DFT (PBEsol) predicts that ScAlO₃ (Imma) has a hole conductivity effective mass (directional harmonic mean) of 1.256 m0.
DFT (PBEsol) gives HfSiC₂ (P3m1) a lowest optical phonon frequency at Γ (imaginary shown as negative) of 22.68 cm^-1.
DFT (r2SCAN) predicts that ZrWSi (P6̄2m) has a volume per atom of 16.8 Å³/atom.
PBE+D4 predicts that a neutral antimony-site vacancy (site 2 of 3) in BiSb₃Te₆ (Cm) (cell size N_atoms = 30) has a DOS within ~0.4 eV of EF of 0.309 states/eV per atom.
DFT (PBE) gives LiAg₂Cd (110) (Fm3̄m) (4.6 Å thin film) (remark: doubtful) a DOS within ~0.2 eV of EF of 0.376 states/eV per atom.
GLLB-SC predicts that a 2D sheet of ordered WS₁.₅Se₀.₅ (P2/m) (2L) has a calculated band-gap energy of 1.98 eV.
DFT (r2SCAN) predicts that Th₃Co₃Sn₂Pb (Amm2) has a volume per atom of 21.4 Å³/atom.
DFT (r2SCAN) predicts that ordered Zr₀.₅Ti₀.₅Si (010) (Pmn2₁) (20.3 Å thin film) has a vacuum work function of 2.52 eV.
DFT-LDA predicts that AlBNAs (Cm) (remark: doubtful: it includes the strain energy of another functional's geometry) has a formation energy of -0.45 eV per atom.
DFT (PBEsol) gives a substitutional bismuth impurity at the tellurium site (next to 4 Cd) in MgCdZnTe₃ (P3m1) (site fraction 1/18) (remark: doubtful: the moment doesn't fit the electron count, so bands are partly filled on this k-mesh) a net spin magnetic moment per cell of 0.556 Bohr magnetons and a largest on-site spin moment of 0.089 Bohr magnetons.
Experimentally, Sn3N4 (Fd-3m) has an ionisation energy of 5.9 eV (film). DFT (PBEsol) gives beta-Sn₃N₄ (0001) (5.2 Å thin film) a valence band maximum below the vacuum level of 5.67 eV.
DFT (PBEsol) predicts that Ti₂WMoSi₄ (Pmm2) has a DOS within ~0.4 eV of EF of 0.447 states/eV per atom.
DFT (PBEsol) predicts that In₂Ga₂AsSc₃N₈ (Pm) has a DOS within ~0.4 eV of EF of 0.050 states/eV per atom.
DFT (PBE) predicts that Al₂Si₂O₇ (C2/c) has a calculated minimum direct energy gap of 5.284 eV.
DFT (PBEsol) gives a neutral nitrogen-site vacancy (next to 6 Ti) in Ti₂SnCN₂ (P3m1) (cell size N_atoms = 24) a DOS within ~0.4 eV of EF of 0.347 states/eV per atom.
PET-OMat-S (machine-learned potential) predicts that a neutral iodine-site vacancy (8-fold site) in Li₄SrSe₂I₂ (P4/mmm) (36-atom supercell, elemental reference states) has a formation energy E_f of 2.96 eV.